When CsGeH [P21/m] is calculated with r2SCAN, the volume is 28.3 Å³/atom.

When Zr6AgSn [#200] is calculated with PBEsol, the volume is 21.0 Å³/atom.

When Mg7Li [#187] is calculated with vdW-DF2, the volume is 22.3 Å³/atom.

We ran r2SCAN on Ag2Cu3 [#139] and found that its volume is 13.8 Å³/atom.

We ran SevenNet-l3i5 (machine-learned potential) on Y4CoCuPd [#10] and found that its volume is 23.4 Å³/atom.

We ran HSE06 on BaSnScNbO6 [#160] and found that its volume is 13.9 Å³/atom.

When La4PdO7 [#12] is calculated with SevenNet-0 (machine-learned potential), the volume is 15.7 Å³/atom. Measurements on it find a volume of 15.51 Å³/atom (diffraction).

We ran mBEEF on Au2Bi3 [#194] and found that its volume is 26.6 Å³/atom.